Computed values

[r2SCAN+D3(BJ)] GaBNAs in No. 187, at p = 0.5 GPa: lattice parameter along the a axis = 3.264 Å, cell parameter along the c axis = 7.398 Å, mass per unit volume = 4.123 g/cc, mean distance to the closest neighbouring atom = 1.884 Å
[GGA-PBEsol] ZrTi4N5 in C2/m: lattice parameter along the a axis = 10.05 Å, unit-cell edge length b = 3.025 Å, cell parameter along the c axis = 7.428 Å, mass per unit volume = 5.957 g/cc, mean distance to the closest neighbouring atom = 2.085 Å, ∠(a, c) of the conventional cell = 119.4 degrees
[GGA-PBE] Hf3ZrN2 in No. 38, -1.5% (100) biaxial strain: lattice parameter along the a axis = 3.294 Å, unit-cell edge length b = 7.439 Å, cell parameter along the c axis = 7.507 Å, mass per unit volume = 11.82 g/cc, mean distance to the closest neighbouring atom = 2.202 Å, d_min(N–first shell) = 2.195 Å
[GGA-PBEsol] SrAlGeH in P3m1: lattice parameter along the a axis = 4.232 Å, cell parameter along the c axis = 4.840 Å, mass per unit volume = 4.164 g/cc, mean distance to the closest neighbouring atom = 2.122 Å; vs experiment: a = 4.244 Å (powder diffraction)
[GGA-PBE] W2Se3Te, 2D slab: lattice parameter along the a axis = 3.375 Å, unit-cell edge length b = 5.834 Å, mean distance to the closest neighbouring atom = 2.577 Å, distance between the outermost atomic planes = 3.566 Å, d_min(Te–first shell) = 2.725 Å, maximum distance from Te to its first-shell neighbors = 2.727 Å
[GGA-PBEsol] epsilon-bismuth oxide in No. 56, +1% (100) biaxial strain (remark: doubtful): lattice parameter along the a axis = 4.879 Å; vs experiment: Bi2O3 (Pccn): a = 4.955, b = 12.73, c = 5.585 Å (293 K, diffraction, on the paper's own axes)
[GGA-PBE] NaLiNb2O6 in No. 146: lattice parameter along the a axis = 5.393 Å, cell parameter along the c axis = 14.00 Å, mass per unit volume = 4.402 g/cc, mean distance to the closest neighbouring atom = 1.960 Å, d_min(Li–first shell) = 2.182 Å, maximum distance from Li to its first-shell neighbors = 2.278 Å
[PBE+U] spherocobaltite (cobalt carbonate): lattice parameter along the a axis = 4.706 Å, cell parameter along the c axis = 15.07 Å; vs experiment: a = 4.662, c = 14.963 Å (calcite type)
[GGA-PBE] Ni3Bi4 in No. 12, +3% (001) biaxial strain: lattice parameter along the a axis = 13.41 Å, unit-cell edge length b = 4.311 Å, cell parameter along the c axis = 5.551 Å, mass per unit volume = 10.89 g/cc, mean distance to the closest neighbouring atom = 2.752 Å, d_min(Bi–first shell) = 2.742 Å
[GGA-PBE] In5Sb3As2 in No. 119: lattice parameter along the a axis = 4.584 Å, cell parameter along the c axis = 32.08 Å, mass per unit volume = 5.366 g/cc, mean distance to the closest neighbouring atom = 2.775 Å, d_min(Sb–first shell) = 2.845 Å, maximum distance from Sb to its first-shell neighbors = 2.848 Å
[GGA-PBEsol] L12 YPt3 in No. 221: lattice parameter along the a axis = 4.063 Å, mass per unit volume = 16.69 g/cc, mean distance to the closest neighbouring atom = 2.873 Å; vs experiment: a = 4.076 Å
[rVV10] SnGeO2 in No. 129: lattice parameter along the a axis = 3.778 Å, cell parameter along the c axis = 9.430 Å, mass per unit volume = 5.511 g/cc, mean distance to the closest neighbouring atom = 2.188 Å